Calculations on Sr2H6BI (space group Pmm2) with HSE06 yield a calculated minimum vertical gap between the valence and conduction bands of 4.55 eV. Calculations on Mo2Cs2O7 (space group P2_1/c) with r2SCAN+rVV10 yield a calculated minimum vertical gap between the valence and conduction bands of 3.31 eV. Calculations on TiO2(B) (space group C2/m) with r2SCAN yield a calculated minimum vertical gap between the valence and conduction bands of 3.39 eV. In the lab, TiO2 (anatase, I41/amd) shows a smallest direct gap of 3.98 eV (experiment quoted from earlier work). With HSE06, we obtain for KAs4O6Br (space group P6/mmm) a calculated minimum vertical gap between the valence and conduction bands of 4.46 eV.